Computed values

tetragonal AlInPd5 (space group P4/mmm, #123) by r²SCAN → theoretical density 9.95 g/cm^3, ΔE vs. competing phases 87 meV per atom, cohesive energy per atom 4.34 eV atom⁻¹, total density of states (TDOS) at EF 0.31 per eV per atom
Rb2CuSb (space group Cmcm) by HSE06 → net magnetic moment μ 0.0 μB/atom
orthorhombic Y2TiO5 (space group Pnma) by HSE06 → enthalpy of formation -3.6 eV atom⁻¹
monoclinic NaS4SbSn2 (space group Cm, #8) by r²SCAN → cell volume per atom 25 Å³/atom
orthorhombic cesium dibromochloride (space group Pmma, #51) by HSE06 → calculated minimum direct band gap 3.28 eV
Li2MnBr4 (space group Cmmm) by r2SCAN+U+rVV10 → largest atom-resolved magnetic moment 4.56 μ_B, Js 0.00 T, energetic preference for ferromagnetism over the lowest-lying alternative ordering -1 meV per magnetic atom
orthorhombic BiO4Sc (space group Cmmm, #65) by r²SCAN → cell volume per atom 13 Å³/atom
orthorhombic FLiBe (space group Ama2, #40) by r2SCAN, of the electrons alone, at long wavelengths → birefringence 0.011, refraction index 1.286; vs experimental value: Li2BeF4 (rhombohedral, R-3): size of the birefringence 0.006, refractive index 1.3
SrPt2Ga2 (space group P4/nmm), wavelength: 633, thickness: 10 by r2SCAN, for the best-conducting or the mean polarisation (remark: above a zero of ε1 at 4.77 eV that is too damped to count) → lowest plasmon energy ħω_p (highest-conductivity or averaged polarization) 13.14 eV
HoScB4 (space group Pmmm) by phonons alone in r2SCAN, at 300 K → electron λ_mfp (300 K, r2SCAN) 9.9 nm
trigonal lead chloride (space group P-3m1, #164) by r2SCAN+rVV10 → cell volume per atom 31 Å³/atom; vs experimental value: PbCl2 (Pnma): volume 25.91 Å³/atom (diffraction)
Ra2Pt (space group R-3m), wavelength: 633, thickness: 10 by r2SCAN, for the best-conducting or the mean polarisation → lowest plasmon energy ħω_p (highest-conductivity or averaged polarization) 6.33 eV
RbNaPb2Te3 (space group R3m) by r²SCAN → enthalpy of formation -0.8 eV atom⁻¹
orthorhombic BiMg2O6V (space group Cmcm, #63) by r²SCAN → net magnetic moment μ 0.0 μB/atom
orthorhombic As2Na2NiRu (space group Ibam, #72) by r²SCAN → theoretical density 5.38 g/cm^3, ΔE vs. competing phases 9 meV per atom, cohesive energy per atom 3.60 eV atom⁻¹, total density of states (TDOS) at EF 0.59 per eV per atom
CaWO4 (space group I41/a) by HSE06 → calculated minimum direct band gap 5.83 eV, theoretical density 6.05 g/cm^3, ΔE vs. competing phases -115 meV per atom; vs experimental value: density 6.1 g/cm³ (scheelite, specific gravity)
LaZn2Ga2 (space group I4/mmm) by r²SCAN → minimum eigenvalue of the electron-phonon resistivity tensor ρe-ph at 300 K 13.12 μΩ-cm, ratio of the resistivity along the least conductive direction to that along the most conductive 1.17, phonon contribution to the resistivity at 77 K (Ziman formula, r2SCAN meta-GGA) 2.52 μΩ-cm, phonon-limited temperature coefficient of resistivity α (r2SCAN, 300 K) 0.35 % per K, Drude mean free time of electrons at 300 K from the r2SCAN functional 13.3 fs, r2SCAN plasma frequency 5.16 eV
tetragonal CsP3Zn4 (space group P4/mmm, #123) by r²SCAN → theoretical density 4.72 g/cm^3, ΔE vs. competing phases -46 meV per atom, cohesive energy per atom 2.51 eV atom⁻¹
cubic MgTc4Zr (space group F-43m, #216) by r²SCAN → cell volume per atom 17 Å³/atom
hexagonal O13P3Sn4Y (space group P63, #173) by r2SCAN+rVV10 → cell volume per atom 14 Å³/atom
orthorhombic Cl2I2Ta (space group Immm, #71) by r2SCAN+rVV10 with independent particles and HSE06's gap, at long wavelengths → long-wavelength birefringence in the independent-particle approximation 0.234, independent-particle refractive index in the long-wavelength limit 2.39
tetragonal N2NaNi2Sr (space group P-4m2, #115) by r²SCAN → cell volume per atom 15 Å³/atom
orthorhombic AlNa3P2 (space group Ibam, #72) by r²SCAN → cell volume per atom 22 Å³/atom; vs experimental value: volume 22.63 Å³/atom (diffraction)
rhombohedral GeNi2Sr (space group R-3m, #166) by r²SCAN → enthalpy of formation -0.4 eV atom⁻¹